First-principles data

r²SCAN+D3(BJ) run on Ga3As2Bi in I-4m2 (remark: doubtful: it includes the strain energy of another functional's geometry) finished: E_form = -0.23 eV/atom
r2SCAN run on WS2, two-dimensional (2D) nanosheet, bilayer, parallel stacking, S over W (remark: doubtful) finished: ionization potential = 5.46 eV
PBE0@PBE run on ordered Sr0.5Ba0.5Hf0.5Zr0.5O3 in P4mm, 1/1 superlattice finished: computed band-gap energy = 5.95 eV
LDA run on MoSeTe, two-dimensional (2D) nanosheet, double layer, interlayer rotation 180°, Te at the Se top site finished: computed band-gap energy = 0.76 eV
BLYP+D3(BJ) run on ordered InSe0.5S0.5, two-dimensional (2D) nanosheet, double layer, interlayer rotation 180°, S at the In top site finished: binding energy per unit area between the two layers = 0.567 J/m²
GLLB-SC run on Mg3P2 in P-3m1 finished: computed band-gap energy = 2.55 eV; vs lab value: Mg3P2 (Ia-3): band gap = 1.6 eV (approximate value)
PBEsol run on HfSnCO in R3m finished: mh* (harmonic average over directions) = 0.454 m_e
SCAN run on Pt3Pb2TeS in R3m (remark: doubtful: it includes the strain energy of another functional's geometry) finished: E_form = -0.32 eV/atom
HSEsol run on BiAsSe2Te, two-dimensional (2D) nanosheet finished: computed band-gap energy = 1.25 eV
SevenNet-0 (machine-learned potential) run on Be4CuCd in F-43m finished: Voigt–Reuss–Hill shear modulus = 36.88 GPa, Young's modulus (Voigt–Reuss–Hill average) = 101.5 GPa, elastic constant C11 = 187.1 GPa, elastic constant C12 = 110.1 GPa, elastic constant C44 = 35.83 GPa, Poisson's ratio (Hill) = 0.376
r2SCAN run on rocksalt TiN in Fm-3m finished: volume per atom = 9.5 A^3/atom; vs lab value: volume = 9.49 Å³/atom (diffraction)
LDA run on ordered TiTa0.5Nb0.5Ru2 in P4/mmm (remark: doubtful) finished: D(E) averaged from about 0.4 eV below to about 0.4 eV above EF = 0.852 states/eV per atom
LDA run on VS2, sheet, two layers, parallel, S over S (remark: doubtful) finished: vacuum work function = 6.28 eV
LDA run on HfSSe, two-dimensional (2D) nanosheet, bilayer, parallel stacking, S over Hf (remark: doubtful) finished: ionization potential = 5.83 eV
PBE+D3 run on ordered In0.5Ga0.5Se, two-dimensional (2D) nanosheet (remark: doubtful) finished: ionization potential = 6.00 eV
rev-vdW-DF2 run on LuTlPI, sheet, two layers, turned 180°, Tl over I finished: binding energy per unit area between the two layers = 0.147 J/m²
PBEsol run on ordered Cs0.5Rb0.5CuS2 in Amm2, 3/3 superlattice finished: E_form = -0.58 eV/atom
r2SCAN run on ordered MgSe0.5S0.5 in P4/nmm, 4/4 superlattice finished: volume per atom = 19.0 A^3/atom
rev-vdW-DF2 run on WSeTe, two-dimensional (2D) nanosheet (remark: doubtful) finished: EA = 4.09 eV
PET-OMat-S (machine-learned potential) run on CoNiSi2Ge2 in P4mm, 1 + 1 superlattice finished: bulk elastic modulus = 132 GPa
MS2 run on Re2Mo2S2Se5Te in P3m1, 2 + 2 superlattice finished: D(E) averaged from about 0.4 eV below to about 0.4 eV above EF = 0.453 states/eV per atom
PBEsol run on LiMgBi in P4/nmm finished: computed band-gap energy = 0.00 eV; vs lab value: LiMgBi (antifluorite type, F-43m): band gap = 0.4 eV
rev-vdW-DF2 run on TaS2, two-dimensional (2D) nanosheet finished: D(E) averaged from about 0.2 eV below to about 0.2 eV above EF = 0.526 states/eV per atom
PET-OMat-S (machine-learned potential) run on Cu2MnSnSe2S2 in P-42_1m, 2/2 superlattice finished: volume per atom = 22.3 A^3/atom
LDA run on Mn6Zn2CN in P4/mmm finished: D(E) averaged from about 0.4 eV below to about 0.4 eV above EF = 1.078 states/eV per atom, spin polarization near the Fermi level = -13.57 %, largest local magnetic moment (spin contribution) = 1.442 μ_B
PBE+D3(BJ) run on PtSSe, two-dimensional (2D) nanosheet, bilayer, parallel stacking, S over S finished: lattice parameter along the a axis = 3.644 angstrom, average nearest-neighbor distance ⟨dNN⟩ = 2.448 angstrom, vertical distance between the top and bottom atoms = 7.412 angstrom, centre-to-centre interlayer spacing = 4.858 angstrom
PBE+D4 run on ordered Hg0.5Zn0.5Se in P6_3mc (remark: doubtful: it includes the strain energy of another functional's geometry) finished: E_form = -0.38 eV/atom
RPBE run on fcc Pd (remark: doubtful) finished: D(E) averaged from about 0.4 eV below to about 0.4 eV above EF = 1.682 states/eV per atom
r2SCAN run on FeCo2Mn in P4/mmm finished: D(E) averaged from about 0.4 eV below to about 0.4 eV above EF = 0.751 states/eV per atom, spin polarization near the Fermi level = -60.86 %, largest local magnetic moment (spin contribution) = 3.349 μ_B
HSE06 run on SbBiSeTe2, two-dimensional (2D) nanosheet, bilayer, parallel stacking, Te over Te finished: computed band-gap energy = 0.89 eV
Stillinger-Weber (force field) run on ordered Zn0.5Cd0.5Te in P3m1, 3/3 superlattice finished: volume per atom = 31.0 A^3/atom
LDA run on CdHgZn2Se2Te2 in Pmm2, 1 + 1 superlattice (remark: doubtful: the gap is so narrow that the bands may be crossed or inverted) finished: computed band-gap energy = 0.02 eV